| compound | symmetry | case | observed | functional | remark | result |
|---|---|---|---|---|---|---|
| Lu2ZnNi2 intermetallic | No. 71 | -4.5% axial strain along [100] at fixed cross-section | - | HISS | - | average DOS within approximately ±0.2 eV of the Fermi level 0.447 states/eV per atom; strain energy 19.71 meV per atom; uniaxial stress (tension positive) -8.454 GPa |
| cesium sodium mercury antimonide Cs2Na2HgSb2 | No. 166 | - | - | DFT-HSE06 | - | volume 45.7 Å³/atom |
| In5AlP2As4 | No. 99 | +2% axial strain along [110] at fixed cross-section | - | DFT-PBEsol | - | mean NN distance 2.687 Å; minimum first-shell coordination distance d_min of Al 2.541 Å; longest Al–X distance (X = first-shell neighbor) 2.822 Å |
| ZnGa4As4S | No. 160 | - | - | EV93 | - | hole eff. mass (directional harmonic avg.) 0.182 m_0 |
| Zr8FeCoZn2 intermetallic | No. 139 | - | - | DFT-PBEsol | - | mass density 7.242 g/cm^3; mean NN distance 2.815 Å; lattice parameter a 4.528 Å; cell length c 21.81 Å; mean first-shell distance at the Zr site 3.040 Å |
| C5H3ClN2O2 | No. 1 | at 8 GPa | - | MACE-MPA-0+D3(BJ) (machine-learned potential) | - | lowest q = 0 optical phonon frequency ν_opt (minus sign if imaginary) 94.50 cm⁻¹ |
| RuAl2 | Fm-3m | - | RuAl2 (Fddd): band gap = 0.3 eV (polycrystal, 95% dense, Arrhenius fit of resistivity above 500 K) | DFT-r2SCAN | - | calculated E_gap 0.00 eV |
| strontium copper ruthenium oxide Sr3CuRuO6 | No. 15 | - | - | DFT-PBEsol | - | average DOS within approximately ±0.4 eV of the Fermi level 0.401 states/eV per atom; near-E_F spin polarization -20.00 % |
| LuCr2AlO6 | R3 | - | - | DFT-r2SCAN | - | net spin moment 0.60 μB per atom |
| InGaNSb | No. 156 | constrained to the InAlNSb lattice | - | DFT-r2SCAN | doubtful: the k-mesh, or the interpolation on it, may be too coarse | average DOS within approximately ±0.2 eV of the Fermi level 0.254 states/eV per atom |
| Y2PdMn3Sn4 | P-4m2 | - | - | PET-OMat-S (machine-learned potential) | - | C44 13.98 GPa; VRH Poisson's ratio 0.394; longitudinal wave velocity of the polycrystalline aggregate 3.405 km/s; polycrystalline transverse sound velocity 1.426 km/s; Debye temperature derived from elastic moduli 171.4 K |
| C24H10F24N10Ir2 | No. 2 | - | - | DFT-HSE06 | doubtful: it includes the strain energy of another functional's geometry | enthalpy of formation -0.76 eV/atom |